At the vdW-DF-cx level, a neutral interstitial O atom (O_{i}) in SrN6 [Fddd, orthorhombic] (56-atom cell) shows a calculated widest gap near the Fermi level of 2.348 eV and a calculated gap between filled and empty levels of 2.348 eV.

According to DFT-HSE06, alpha-arsenic tritelluride [C2/m, monoclinic] has a calculated widest gap near the Fermi level of 0.766 eV and a calculated gap between filled and empty levels of 0.766 eV. In the lab, it shows a band gap of 1.0 eV (monoclinic, 0 K).

At the DD-r²SCANH level, 3R-LaCuO2 shows a calculated widest gap near the Fermi level of 4.562 eV and a calculated gap between filled and empty levels of 4.562 eV.

According to DFT-HSE06, MgZn7S5Se3 [Cm, monoclinic] has a calculated widest gap near the Fermi level of 2.944 eV and a calculated gap between filled and empty levels of 2.944 eV.

According to DFT-r2SCAN, a substitutional O impurity at the F site (O_{F}) in LiScTl2F6 [Fm-3m, cubic] (1 in 18) has a calculated widest gap near the Fermi level of 3.325 eV and a calculated gap between filled and empty levels of 0.740 eV.

At the DFT-HSE06 level, CdHgZn2Te4 [Pm, monoclinic] shows a calculated widest gap near the Fermi level of 1.227 eV and a calculated gap between filled and empty levels of 1.227 eV.

At the DFT-HSE06 level, Bi substituting for Te in KTeOF3 [P21] (1 in 4) (remark: doubtful) shows a calculated widest gap near the Fermi level of 3.140 eV.

At the DFT-HSE06 level, Cu2CdO4 [I4_1/a, tetragonal] shows a calculated widest gap near the Fermi level of 1.758 eV and a calculated gap between filled and empty levels of 1.758 eV.

At the DFT-HSE06 level, a substitutional Te impurity at the Pt site (Te_{Pt}) in platinum pernitride [Pa-3, cubic] (1 in 8) shows a calculated widest gap near the Fermi level of 0.864 eV and a calculated gap between filled and empty levels of 0.584 eV.

At the DFT-HSE06 level, GaAl2BAs4 [R3m, rhombohedral] shows a calculated widest gap near the Fermi level of 0.934 eV and a calculated gap between filled and empty levels of 0.934 eV.

According to HSE12s+SOC, a substitutional Mg impurity at the Be site (Mg_{Be}) in CsBeCuS2 [Cmme, orthorhombic] (1 in 8) has a calculated widest gap near the Fermi level of 3.147 eV and a calculated gap between filled and empty levels of 3.147 eV.

According to DFT-HSE06, ordered Ge0.6Si0.4 [I-4m2, tetragonal] has a calculated widest gap near the Fermi level of 1.001 eV and a calculated gap between filled and empty levels of 1.001 eV. When Ge0.6Si0.4 (alloy, amorphous) is measured, the optical gap is 1.53 eV (film, hydrogenated (about 10 at.% H), E04 gap (absorption 10^4 cm-1), photothermal deflection spectroscopy).

At the DFT-r2SCAN level, a substitutional Bi impurity at the Nb site (Bi_{Nb}) (site 1 of 2) in triclinic niobium trisulfide (1 in 8) shows a calculated widest gap near the Fermi level of 0.617 eV and a calculated gap between filled and empty levels of 0.617 eV. Measurements on undoped NbS3 (P-1) find a band gap of 1.0 eV (photoconduction edge).

According to DFT-PBEsol, a substitutional B impurity at the Si site (B_{Si}) in Cs2CoSiO4 [Cmc2_1, orthorhombic] (1 in 4) has a calculated widest gap near the Fermi level of 0.400 eV and a calculated gap between filled and empty levels of 0.000 eV.

According to r²SCAN+rVV10, a neutral S-site vacancy (V_{S}) (site 3 of 3) in ordered CdS0.75Se0.25 [Pm, monoclinic] (32-atom cell) has a calculated widest gap near the Fermi level of 1.952 eV and a calculated gap between filled and empty levels of 1.952 eV.

At the WC level, a neutral Ge-on-Si antisite in Ge4Si [I41/amd] (50-atom cell) shows a calculated widest gap near the Fermi level of 0.437 eV and a calculated gap between filled and empty levels of 0.437 eV. As measured, undoped Ge0.8Si0.2 (alloy, Fd-3m) has a band gap of 0.86 eV (single crystal).